{"compound": "Ta3Sb", "space_group": "Pm-3n", "method": "DFT-PBE", "average volume per atom [Å3/atom]": 18.6, "lab value": "volume = 18.24 Å³/atom (diffraction)"}
{"compound": "PTO (PbTiO3)", "space_group": "Pm-3m", "system": "pressure: 20 GPa", "method": "DFT (LDA)", "average volume per atom [Å3/atom]": 10.8, "lab value": "PbTiO3 (P4mm) at ambient pressure: volume = 12.63 Å³/atom (diffraction)"}
{"compound": "AlB5P6", "space_group": "Cm", "method": "DFT-PBE", "average volume per atom [Å3/atom]": 13.1}
{"compound": "MnFePdNi5", "space_group": "P4/mmm", "system": "(100) in-plane biaxial strain of +1.6%", "method": "DFT-PBEsol", "average volume per atom [Å3/atom]": 11.5}
{"compound": "FePt2Li", "space_group": "P4/mmm", "method": "DFT-PBEsol", "remark": "not the ground state", "average volume per atom [Å3/atom]": 13.2}
{"compound": "SnPbZr2O6", "space_group": "Pmm2", "method": "r2SCAN+rVV10", "average volume per atom [Å3/atom]": 14.4}
{"compound": "WAsO5", "space_group": "Pnma", "method": "SevenNet-l3i5 (machine-learned potential)", "average volume per atom [Å3/atom]": 16.0}
{"compound": "ScGaO3", "space_group": "R-3", "method": "DFT (LDA)", "average volume per atom [Å3/atom]": 10.3}
{"compound": "chalcopyrite magnesium silicon phosphide", "method": "PET-MAD-S 1.6 (machine-learned potential)", "average volume per atom [Å3/atom]": 21.0, "lab value": "volume = 20.65 Å³/atom (diffraction)"}
{"compound": "Co2GeSi", "space_group": "P21", "system": "(001) in-plane biaxial strain of -1%", "method": "SevenNet-0 (machine-learned potential)", "average volume per atom [Å3/atom]": 11.6}
{"compound": "Zr3CN", "space_group": "R3c", "method": "PET-OMat-S (machine-learned potential)", "average volume per atom [Å3/atom]": 15.0}
{"compound": "AlB4N5", "space_group": "R3m", "method": "GFN1-xTB (tight binding)", "average volume per atom [Å3/atom]": 6.9}